With DFT (PBE), we obtain for a sheet of MoSTe a mean in-plane Young's modulus of the sheet of 100.4 N/m.
With PBE+D3(BJ), we obtain for monoclinic Ga2In2Se3Te [Cm] a shortest distance from Se to its first shell of neighbours of 2.478 Å and a longest distance from Se to its first shell of neighbours of 2.677 Å.
Calculations on orthorhombic Sn2GeSiO8 [Cmmm] (ε_[001] = +2.4%, uniaxial) with r2SCAN meta-GGA yield a theoretical smallest direct gap of 2.016 eV.
With PET-OMat-S (machine-learned potential), we obtain for Sc4AlN5 [C2/m] a volume of 11.0 Å³/atom.
Calculations on monoclinic InBSb2 [Cm] with MACE-MPA-0 (machine-learned potential) (remark: without LO-TO splitting) yield a top optical phonon of 481 cm-1.
Calculations on tetragonal SnCdO2 [P4mm] (fixed MgSnO2 cell) with LDA+U yield a hole mass (harmonic mean over directions) of 1.040 m_e.
With PBE+D4, we obtain for tetragonal ordered InTe0.6S0.4 [I4/mmm] (ε_[100] = -1.5%, uniaxial) a density of states within about 0.2 eV of the Fermi level of 0.386 states/eV per atom.
In the lab, LiHS (Pmc21) shows a volume of 15.81 Å³/atom (diffraction). With DFT (PBEsol), we obtain for orthorhombic LiHS [Pmc21] a volume of 15.2 Å³/atom.
With rSCAN, we obtain for orthorhombic NiTi5BSi2 [Amm2] (+2% (001) biaxial strain) a volume of 14.0 Å³/atom.
With revTPSS, we obtain for orthorhombic PdPtSi2 [Pmc21] (ε_[001] = +2%, uniaxial) a density of states within about 0.2 eV of the Fermi level of 0.249 states/eV per atom.
Measurements on ZrO2 (Fm-3m) find a band gap of 5.8 eV (cubic fluorite, indirect). Calculations on cubic ZrO2 [Fm-3m] with GW (G0W0@LDA) yield a theoretical band gap of 5.03 eV.
With DFT (PBEsol), we obtain for rhombohedral ZrSiC2 [R3m] (at p = 5 GPa) a lattice constant a of 3.256 Å, a lattice constant c of 66.77 Å, a density of 4.658 g/cm³, a mean distance to the nearest neighbour of 1.962 Å, a shortest distance from Zr to its first shell of neighbours of 2.081 Å and a longest distance from Zr to its first shell of neighbours of 2.224 Å.
With revTPSS, we obtain for trigonal MoNbN2 [P-3m1] (-3% [0001] uniaxial strain, lateral dimensions fixed) a density of states within about 0.2 eV of the Fermi level of 0.388 states/eV per atom.
Measurements on unstrained Se (P3121) find a volume of 26.10 Å³/atom (diffraction). With PET-OMat-S+D3(BJ) (machine-learned potential), we obtain for trigonal Se [P3221] (+0.8% biaxial strain in the (10-10) plane) a volume of 25.4 Å³/atom.
With rev-vdW-DF2, we obtain for orthorhombic AlB5N6 [Amm2] a theoretical band gap of 2.30 eV.
Calculations on an atomically thin sheet of NbCrS4 with HSE03 (remark: not the ground state) yield a largest spin moment on one atom of 2.976 μB.